Simulation summary

With revPBE, we obtain for inverse spinel NFO (Imma) a volume of 10.6 Å³ per atom.

With r2SCAN meta-GGA, we obtain for K2Mg(CO3)2 (R-3m) a lattice constant a of 5.154 Å and a lattice constant c of 17.184 Å. In the lab, it shows a = 5.154, c = 17.288 Å (single crystal, synchrotron single-crystal XRD).

With HSE06 hybrid DFT, we obtain for orthorhombic bismuth(III) sulfide a calculated least direct gap of 2.11 eV. In experiments on Bi2S3 (Pnma), the smallest direct gap is 1.7 eV (electrodeposited film).

Calculations on monoclinic lithium metaborate with B3LYP yield a lattice constant a of 5.641 Å, a lattice constant b of 4.376 Å, a lattice constant c of 6.678 Å and a cell angle β of 109.36 degrees. When it is measured, a = 5.853, b = 4.346 Å (monoclinic, infinite BO2 chains, single crystal, P2_1/c setting, single-crystal XRD, on the paper's own axes).

Calculations on tantalum pentachloride (C2/m) with revPBE+D3 yield a lattice constant a of 18.323 Å, a lattice constant b of 17.819 Å, a lattice constant c of 5.806 Å and a cell angle β of 90.47 degrees.

With B3LYP, we obtain for potassium trimolybdate (C2/c) a static dielectric constant of 9.3. In the lab, K2Mo3O10 (C2/c) shows a static permittivity of 5.6 (ceramic, microwave, sintered at 520 C).

With AM05, we obtain for D8₈ Mn5Si3 a magnetic moment of 0.04 μB per atom.

Calculations on zinc-blende BP (F-43m) with rVV10 yield a bulk modulus of 159 GPa. Experiment gives it a bulk modulus of 173 GPa.